First-principles data

crystal & symmetry & case & experimental value & theory & remark & calculated band gap [eV] \\
\hline
Cs2PbZn2S4 & C2/m, #12 & +1.6% equibiaxial strain in (001) & - & WC & - & 1.44 \\
La2Te2S & R-3m, #166 & - & - & GW (G0W0@r2SCAN) & - & 2.03 \\
Nb3ZrBi2P2 & P3m1, #156 & - & - & AM05 & - & 0.00 \\
ScMnIr4 & F-43m & - & - & DFT (PBEsol) & not the ground state & 0.00 \\
C26H20N2O4Se4 & C2/c, #15 & - & - & DD-PBE0 & - & 2.22 \\
Mg4CdZnS6 & P2/m, #10 & pressurized to 4 GPa & - & TASK & - & 3.02 \\
Cs4RbAuO2Te & P4/mmm, #123 & using the Cs4RbAuO2Se cell parameters & - & rSCAN & - & 1.39 \\
Cd6S5Te & R3, #146 & uniaxial [1-100] strain of +1% & - & r2SCANh & - & 1.91 \\
C18H12N2Se2 & P-1, #2 & pressurized to 6 GPa & - & HSE06+D3(BJ) & - & 0.00 \\
SnGe3Se3Te & Pm & - & - & GW (G0W0@PBE) & - & 0.80 \\
C4H4O2 & P21, #4 & +3% equibiaxial strain in (001) & - & DD-RSH-CAM & - & 7.57 \\
Sn2HfGeO6 & R3, #146 & - & - & rev-vdW-DF2 & - & 2.19 \\
NiWO4 & P2/c, #13 & uniaxial [010] strain of +1.5% & NiWO4 (P2/c): optical gap = 3.0 eV (from a Tauc plot that assumes an indirect gap, at room temperature, by optical absorption, on a platelet of compacted powder) & PBEsol+DMFT & - & 3.15 \\
HfSnPtTe6 & Cm, #8 & - & - & hybrid DFT (HSE06) & - & 0.52 \\
AgNi3Cu2 & P-3m1, #164 & using the CoNi3Cu2 cell parameters & - & HSEsol & - & 0.00 \\
Ga2SiGeO6 & P31m, #157 & pressurized to 12 GPa & - & DFT (PBEsol) & - & 3.63 \\